Calculated properties

- YSeO3F (space group P2_1/c, #14), Ga atom occupying a Se lattice site, substituted fraction x = 1/4: HSE12 computed maximum bandgap in the neighbourhood of the Fermi energy 4.128 eV, computed energy gap between occupied and unoccupied states 2.003 eV, total magnetization of the cell 1 Bohr magnetons, largest local spin magnetic moment μ_spin 0.289 Bohr magnetons
- Sr2SnO4 (space group P42/ncm), Ir substituting for Sr, 1 in 8: CAM-B3LYP (remark: doubtful) computed maximum bandgap in the neighbourhood of the Fermi energy 4.968 eV; vs lab value: undoped Sr2SnO4 (Cmce): optical gap 4.6 eV (roughly, at an unstated temperature, by optical absorption)
- Al6P5Sb (space group C2, #5), neutral antisite P on the Al sublattice (site 2 of 3), 36-site supercell: mBEEF computed maximum bandgap in the neighbourhood of the Fermi energy 1.048 eV, computed energy gap between occupied and unoccupied states 0.440 eV
- CsPbCl2Br (space group Cmmm), Au substituting for Pb, 1 in 6: PBEsol computed maximum bandgap in the neighbourhood of the Fermi energy 1.587 eV, computed energy gap between occupied and unoccupied states 0.000 eV; vs lab value: undoped CsPbCl2Br (alloy, Pnma): band gap 2.88 eV
- trirutile Ta2VO6, Ag atom occupying a Ta lattice site, substituted fraction x = 1/8: HSE06 (remark: not the ground state) computed maximum bandgap in the neighbourhood of the Fermi energy 0.575 eV, total magnetization of the cell 8 Bohr magnetons, largest local spin magnetic moment μ_spin 1.897 Bohr magnetons
- ordered Cd0.625Hg0.375Se0.75Te0.25 (space group P1, #1), neutral Se vacancy (site 1 of 6), 32-site supercell: PBEsol computed maximum bandgap in the neighbourhood of the Fermi energy 0.625 eV, computed energy gap between occupied and unoccupied states 0.625 eV
- chalcopyrite AIS, P atom occupying an In lattice site, substituted fraction x = 1/8: HSE06 computed maximum bandgap in the neighbourhood of the Fermi energy 1.142 eV, computed energy gap between occupied and unoccupied states 1.142 eV; vs lab value: undoped AgInS2 (chalcopyrite, I-42d): band gap 1.9 eV (direct, at unspecified low temperature, electroreflectance)
- ScTlIn2Cl6 (space group R3): HSE06 computed maximum bandgap in the neighbourhood of the Fermi energy 4.117 eV, computed energy gap between occupied and unoccupied states 4.117 eV
- Zn7S4Se3 (space group R3), I substituting for Se, 1 in 6: HSE06 computed maximum bandgap in the neighbourhood of the Fermi energy 2.721 eV, computed energy gap between occupied and unoccupied states 0.000 eV
- eulytite (bismuth orthosilicate): r2SCAN+D3(BJ)-ATM computed maximum bandgap in the neighbourhood of the Fermi energy 4.593 eV, computed energy gap between occupied and unoccupied states 4.593 eV; vs lab value: optical gap 4.35 eV (single crystal, transmission cut-off wavelength)
- ordered Ge0.5Si0.5O2 (space group I-4, #82), Ga atom occupying a Ge lattice site, substituted fraction x = 1/5: DD-RSH-CAM (remark: doubtful: the k-mesh, or the interpolation on it, may be too coarse) computed maximum bandgap in the neighbourhood of the Fermi energy 6.373 eV, computed energy gap between occupied and unoccupied states 0.000 eV
- silicon dioxide (space group P6_322, #182), Mg atom occupying a Si lattice site, 8.33% Mg doping: HSE12s computed maximum bandgap in the neighbourhood of the Fermi energy 5.668 eV, computed energy gap between occupied and unoccupied states 0.618 eV, total magnetization of the cell 2 Bohr magnetons, largest local spin magnetic moment μ_spin 0.487 Bohr magnetons; vs lab value: undoped SiO2 (quartz, P3121): band gap 9.0 eV (approximate)
- Sr3In2P4 (space group Pnnm, #58): rMGGAC computed maximum bandgap in the neighbourhood of the Fermi energy 1.545 eV, computed energy gap between occupied and unoccupied states 1.545 eV
- ZrGe2Si3N8 (space group Imm2), O substituting for N (next to 1 Ge and 3 Si), 1 in 16: r2SCAN computed maximum bandgap in the neighbourhood of the Fermi energy 2.180 eV, computed energy gap between occupied and unoccupied states 0.000 eV
- Cs2NbSeCl5 (space group I4mm, #107), Te atom occupying a Se lattice site, substituted fraction x = 1/4: MS0 computed maximum bandgap in the neighbourhood of the Fermi energy 1.619 eV, computed energy gap between occupied and unoccupied states 1.619 eV
- Ti4Pt3NiGe4 (space group R3m, #160), neutral Ti vacancy (site 3 of 4), 36-site supercell: PBEsol computed maximum bandgap in the neighbourhood of the Fermi energy 0.347 eV, computed energy gap between occupied and unoccupied states 0.000 eV
- K4RhO5 (space group I4, #79), Pd atom occupying a Rh lattice site, substituted fraction x = 1/4: HSE06 computed maximum bandgap in the neighbourhood of the Fermi energy 1.467 eV, computed energy gap between occupied and unoccupied states 1.467 eV, largest local spin magnetic moment μ_spin 1.313 Bohr magnetons
- La2OSe2 (space group Ibam, #72), Te atom occupying a Se lattice site, substituted fraction x = 1/12: PBEsol computed maximum bandgap in the neighbourhood of the Fermi energy 0.552 eV, computed energy gap between occupied and unoccupied states 0.552 eV
- Cu2SiS3 (space group Cmc21), In substituting for Si, 1 in 6: LDA computed maximum bandgap in the neighbourhood of the Fermi energy 1.057 eV, computed energy gap between occupied and unoccupied states 0.000 eV; vs lab value: undoped Cu2SiS3 (phase not stated): band gap 2.56 eV
- MgCd5S4Te2 (space group Cm), neutral S vacancy (site 2 of 4), 36-atom cell: r2SCAN computed maximum bandgap in the neighbourhood of the Fermi energy 1.665 eV, computed energy gap between occupied and unoccupied states 1.665 eV
- MgMoN2 (space group P63/mmc): DD-r2SCANH computed maximum bandgap in the neighbourhood of the Fermi energy 1.326 eV, computed energy gap between occupied and unoccupied states 1.326 eV
- copper indium ditelluride (space group Pmn2_1, #31), neutral antisite Cu on the Te sublattice (next to 3 Cu and 1 In), 32-site supercell: HSE06 computed maximum bandgap in the neighbourhood of the Fermi energy 0.491 eV, computed energy gap between occupied and unoccupied states 0.000 eV; vs lab value: undoped CuInTe2 (I-42d): band gap 1.06 eV
- ordered ZnSe0.5Te0.5 (space group R3m, #160), neutral antisite Te on the Zn sublattice (next to 3 Se and 1 Te), 28-site supercell: HSE06 computed maximum bandgap in the neighbourhood of the Fermi energy 1.416 eV, computed energy gap between occupied and unoccupied states 1.416 eV; vs lab value: undoped ZnSe0.5Te0.5 (alloy, F-43m): band gap 2.12 eV
- MgBeSe2 (space group Cm, #8): r2SCAN computed maximum bandgap in the neighbourhood of the Fermi energy 3.332 eV, computed energy gap between occupied and unoccupied states 3.332 eV